DFT results

Task: estimate the rev-vdW-DF2 result for Tl2ZnF4 (I4/mmm).
Answer: mean atomic volume 17 Å³ per atom

Task: estimate the HISS result for CoPdAgIn (Pmmm).
Answer: mean atomic volume 16 Å³ per atom

As measured, unstrained YVO4 (I41/amd) has a volume of 13.28 Å³/atom (diffraction).
Q: What does DFT-PBEsol give for scheelite-type yttrium orthovanadate (-1% uniaxial strain along [001])?
A: The mean atomic volume is 12 Å³ per atom.

Task: estimate the mBEEF result for Hf2Mn3Ga (R-3m) (+1% biaxial strain in the (0001) plane).
Answer: mean atomic volume 14 Å³ per atom

Q: What does PET-OMAD-S (machine-learned potential) give for PtPd3 (I4/mmm)?
A: The mean atomic volume is 15 Å³ per atom.

Q: What does SCAN+rVV10 give for Cs2AcLaSeS3 (Pm)?
A: The mean atomic volume is 34 Å³ per atom.

In experiments on H2P2ZrO6 (P-3m1), the volume is 12.89 Å³/atom (diffraction).
Task: estimate the HSE06+D3 result for H2P2ZrO6 (P-3m1).
Answer: mean atomic volume 13 Å³ per atom

As measured, unstrained TaNi3 (I4/mmm) has a volume of 12.26 Å³/atom (diffraction).
Task: estimate the EAM (force field) result for TiAl3-type TaNi3 (-1.2% biaxial strain in the (100) plane).
Answer: mean atomic volume 12 Å³ per atom

As measured, Cu2CdSiS4 (Pmn21) at ambient pressure has a volume of 19.24 Å³/atom (diffraction).
Q: What does AM05 give for wurtzite-stannite Cu2CdSiS4 (at 5 GPa)?
A: The mean atomic volume is 18 Å³ per atom.

Q: What does DFT-r2SCAN give for Pt3Au6ZnHg2 (Cmm2) (-2% biaxial strain in the (100) plane)?
A: The mean atomic volume is 17 Å³ per atom.

Task: estimate the vdW-DF-cx result for K2Na2OSe (P4mm) (+1.6% biaxial strain in the (100) plane).
Answer: mean atomic volume 23 Å³ per atom

Task: estimate the r²SCAN+SOC result for MgTiZrPd (Cmm2).
Answer: mean atomic volume 19 Å³ per atom

Task: estimate the MACE-MPA-0 (machine-learned potential) result for Sc2ZrS4 (Cmmm).
Answer: mean atomic volume 20 Å³ per atom

Q: What does DFT (LDA) give for NbNiCuAl (P63mc)?
A: The mean atomic volume is 13 Å³ per atom.

Task: estimate the DFT-PBEsol result for spinel zinc gallate (+1.5% uniaxial strain along [110]).
Answer: mean atomic volume 10 Å³ per atom

Task: estimate the PET-OMAD-S+D3(BJ) (machine-learned potential) result for ordered Hf0.5Ti0.5S2 (P2/m).
Answer: mean atomic volume 19 Å³ per atom

Q: What does DFT-r2SCAN give for InSbO3 (R3m)?
A: The mean atomic volume is 16 Å³ per atom.

Experiment gives Zn2SiO4 (R-3) a volume of 12.52 Å³/atom (diffraction).
Task: estimate the CAM-B3LYP+SOC result for Zn2SiO4 (I-42d).
Answer: mean atomic volume 11 Å³ per atom

Task: estimate the PET-OMat-S (machine-learned potential) result for ScAu4 (I4/m).
Answer: mean atomic volume 18 Å³ per atom

Q: What does PET-OMat-S (machine-learned potential) give for Sn2Bi2Te5 (Cm)?
A: The mean atomic volume is 36 Å³ per atom.

Task: estimate the WC result for Cs2HgSe (Fm-3m).
Answer: mean atomic volume 38 Å³ per atom

When unstrained BaCu3O4 (Cmmm) is measured, the volume is 14.97 Å³/atom (diffraction).
Q: What does CHGNet 0.3.0 (machine-learned potential) give for BaCu3O4 (Cmmm) (+4.5% uniaxial strain along [001])?
A: The mean atomic volume is 16 Å³ per atom.

Experimentally, Se (P3221) at ambient pressure has a volume of 27.10 Å³/atom (diffraction).
Task: estimate the r²SCAN+rVV10 result for trigonal selenium (at 2 GPa).
Answer: mean atomic volume 24 Å³ per atom

Experiment gives V2O5 (Pmmn) a volume of 12.91 Å³/atom (diffraction).
Task: estimate the HSE06+D3(BJ) result for β-V2O5 (P21/m).
Answer: mean atomic volume 11 Å³ per atom